| Formula | Symmetry | System | Theory | Remark | Result | measured |
|---|---|---|---|---|---|---|
| zinc-blende ZnSe | F-43m | -1.5% biaxial strain in the (110) plane | DFT-PBEsol | - | energy relative to the unstrained structure 4.109 meV per atom; ⟨σ∥⟩ (tension positive) -1.846 GPa | - |
| ordered In₀.₇₅Ga₀.₂₅P | P-43m | - | SevenNet-0 (machine-learned potential) | - | atomic volume 25.0 Å3/atom | - |
| ordered Si₁.₅Ge₀.₅C | Imm2 | -1.6% axial strain in the [100] direction | DFT-PBEsol | - | maximum first-shell bond length around carbon 1.930 Å; average lateral strain 0.555 % | - |
| HfZr₂TiO₈ | C222 | - | GW (G0W0 from PBE) | - | calculated band gap Eg 4.80 eV | - |
| Ag₂CuSn | P2₁/m | +3% (100) biaxial strain | LAK | doubtful: it includes the strain energy of another functional's geometry | energy relative to the unstrained structure -26.76 meV per atom | - |
| cubic perovskite CsPbBr₃ | - | -1.5% axial strain in the [110] direction | PET-OMAD-S (machine-learned potential) | - | energy relative to the unstrained structure 0.270 meV per atom; uniaxial normal stress (compression negative) -0.149 GPa | - |
| Bi-IV | Cmce | - | DFT-PBE | - | atomic volume 32.4 Å3/atom | Bi (R-3m): volume = 35.39 Å³/atom (diffraction) |
| GaAlO₃ | P1 | lattice parameters set to InAlO₃ values | PBE0@PBE | - | calculated Eg (direct) 4.015 eV | GaAlO3 (alloy, R-3c): band gap = 6.45 eV (film, XPS energy-loss onset) |
| Pd₃Nb₂Te₈ | Pbam | - | DFT-PBEsol | - | formation energy from the elements -0.38 eV per atom | - |
| W₂MoS₄Se₂ | P3m1 | +1% axial strain in the [0001] direction | PET-OMat-S+D3(BJ) (machine-learned potential) | - | atomic volume 18.5 Å3/atom | - |
| NaLiBa₆N₂ | P-6m2 | - | MACE-MPA-0 (machine-learned potential) | - | atomic volume 43.0 Å3/atom | - |
| Ta₂MnFe | P4/mmm | - | WC | - | magnetization M 0.19 μ_B/atom | - |